Crystal  Symmetry  Method  Average volume per atom [Å³ per atom]  experiment
orthorhombic Ca1 Fe4 O6  Cmcm  r²SCAN+rVV10  10.3  volume 10.61 Å³/atom (diffraction)
monoclinic Ag2 Ge1 Hg1 S4  Pc  r²SCAN  23.2  -
orthorhombic Ca6 Pt5  Immm  r²SCAN  22.7  -
tetragonal Ga4 Sb2 Sn1 Te1  I-42m  r²SCAN+rVV10  29.0  -
tetragonal Fe1 Si1 Tb1  P4/nmm  r²SCAN  18.2  -
TaGe  P213  r²SCAN  16.7  -
monoclinic Ag2 Ru1 Sc8  C2/m  r²SCAN  21.5  -
orthorhombic As2 Ba2 Mg1  Ibam  r²SCAN+rVV10  31.7  -
tetragonal Cd1 Mg1 O4 Zn2  I-42m  r²SCAN  12.8  -
orthorhombic Al1 Ba1 La1 O4  P212121  HSE06  14.9  -
AgCdGaTe3  Cc  r²SCAN+rVV10  31.6  -
tetragonal Mg14 O16 Sr1 Zn1  I4/mmm  HSE06  9.9  -
monoclinic Be1 Cd2 Te3  Cc  r²SCAN+rVV10  29.9  -
hexagonal Al3 Au1 Nb2  P63/mmc  r²SCAN  16.0  -
tetragonal Cd1 Na2 O4 Si1  I-42m  r²SCAN  13.5  -
defect chalcopyrite HgAl2S4  -  r²SCAN  22.7  volume 22.07 Å³/atom (diffraction)